Calculated properties

Formula  Space group  Functional  Result  observed
titanium tungsten nitride (Ti3WN2)  No. 74  r2SCAN  D_calc 8.063 g/cm³; average nearest-neighbour interatomic distance 2.042 Å; a-axis lattice constant 6.021 Å; cell parameter along the b axis 6.970 Å; unit-cell edge length c 6.978 Å; average of the 3 shortest interatomic distances from the W site 2.081 Å  -
Be3Hg2S4Se  No. 160  r2SCAN  D_calc 5.535 g/cm³; average nearest-neighbour interatomic distance 2.228 Å; a-axis lattice constant 3.695 Å; unit-cell edge length c 48.36 Å; average of the 4 shortest interatomic distances from the Be site 2.205 Å  -
Ca2Mg2AgAu3Zn2  C2  r2SCAN  D_calc 7.578 g/cm³; average nearest-neighbour interatomic distance 2.785 Å; a-axis lattice constant 5.819 Å; cell parameter along the b axis 12.42 Å; unit-cell edge length c 5.812 Å; ∠(a, c) of the conventional cell 90.92 °  -
TaB (tantalum monoboride)  No. 63  r2SCAN  D_calc 14.14 g/cm³; average nearest-neighbour interatomic distance 2.143 Å; a-axis lattice constant 3.281 Å; cell parameter along the b axis 8.694 Å; unit-cell edge length c 3.157 Å; average of the 7 shortest interatomic distances from the Ta site 2.427 Å  density 14.29 g/cm³ (orthorhombic, X-ray density), a = 3.275, b = 8.66, c = 3.153 Å (on the paper's own axes)
AsGa2Sb  No. 25  r2SCAN  D_calc 5.431 g/cm³; average nearest-neighbour interatomic distance 2.515 Å; a-axis lattice constant 4.179 Å; cell parameter along the b axis 12.57 Å; unit-cell edge length c 5.870 Å; average of the 4 shortest interatomic distances from the Ga site 2.558 Å  -
AsCaH  No. 11  HSE06  D_calc 3.348 g/cm³; average nearest-neighbour interatomic distance 1.894 Å; a-axis lattice constant 4.160 Å; cell parameter along the b axis 4.546 Å; unit-cell edge length c 6.142 Å; ∠(a, c) of the conventional cell 97.83 °  -
F  R-3m  HSE06+D3  D_calc 1.996 g/cm³  F2 (solid): density 1.9 g/cm³
Al2GeO6Zn  No. 146  r2SCAN  D_calc 5.254 g/cm³; average nearest-neighbour interatomic distance 1.874 Å; a-axis lattice constant 4.881 Å; unit-cell edge length c 13.23 Å; average of the 6 shortest interatomic distances from the Ge site 1.905 Å  -